{"compound": "LaSb (lanthanum antimonide)", "space_group": "P4/mmm", "experiment": "LaSb (Fm-3m): volume = 34.35 Å³/atom (diffraction)", "method": "BEEF-vdW", "mean atomic volume [Å3/atom]": 31.5}